Crystal; Space group; Method; V/N [Å³/atom]; observed
Ba2 Nb5 O9; P4/mmm; r2SCAN+rVV10; 13.3; volume 13.29 Å³/atom (diffraction)
Ni1 Te1; R-3m; r2SCAN; 20.4; Ni1 Te1 (P63/mmc): volume 18.15 Å³/atom (diffraction)
B6 Ir2 W1; Cmcm; r2SCAN; 9.2; -
F6 Hg2 K1; R32; r2SCAN; 18.3; -
Cu1 K1 O2; Immm; r2SCAN+U; 17.2; Cu1 K1 O2 (Cmcm): volume 17.33 Å³/atom (diffraction)
Ni2 Sb1 Te2; P63/mmc; r2SCAN; 21.7; volume 20.75 Å³/atom (diffraction)
B48 K6 Th1; Pm-3m; r2SCAN; 10.7; -
La4In3; R-3; PBEsol; 29.7; -
Cu1 Ge3 Si1; R-3m; r2SCAN; 19.8; -
delafossite CuCoO2; R-3m; r2SCAN+U+rVV10; 9.7; volume 10.05 Å³/atom (diffraction)
Bi2ZnO2F4; P21/c; HSE06; 13.6; -
La1 O1 Pb3; Cmcm; r2SCAN; 28.1; -
In1 Na1 Sb4 Sn2; I-4; r2SCAN; 36.5; -
Ge1 Ta2; P-62m; r2SCAN; 16.8; -
galena (PbS); Fm-3m; HSE06; 26.5; volume 25.91 Å³/atom (150 K, diffraction)
Zn2Sn3O8; C2/m; r2SCAN; 12.3; -
La2 Sn3 Zn6; P-62m; r2SCAN; 21.9; -
As1 I1 Mg1 Zn1; P-3m1; r2SCAN; 25.2; -
Cd1 Hg1 In2; P4/mmm; r2SCAN; 24.6; -
Co2 Fe1 Si6; I4/mmm; r2SCAN; 12.7; -
Zn4TeS3; I-42m; r2SCAN+rVV10; 21.3; -
Cs2MgCl4; Pnma; r2SCAN; 35.0; volume 34.72 Å³/atom (diffraction)
O10 Sr7 Y2; R-3m; r2SCAN+rVV10; 16.1; -
AgGa3As2S2; P-4m2; HSE06; 22.5; -
RbPbF3; Amm2; r2SCAN+rVV10; 20.5; -
Cs1 F4 Mo1; P21/c; r2SCAN; 18.6; -
NbO2; P21/c; r2SCAN+rVV10; 11.7; NbO2 (I41/a): volume 11.72 Å³/atom (diffraction)
wurtzite CdO; P63mc; r2SCAN; 16.2; CdO (Fm-3m): volume 12.95 Å³/atom (diffraction)
BeTi2O3; P-62m; r2SCAN+U; 9.8; -
Fe2 Na1 O4 Pt1; P-3m1; r2SCAN+U; 11.1; -
Ag2CrF6; P321; r2SCAN; 14.3; -
Hf3Pd; Cmcm; r2SCAN; 20.5; -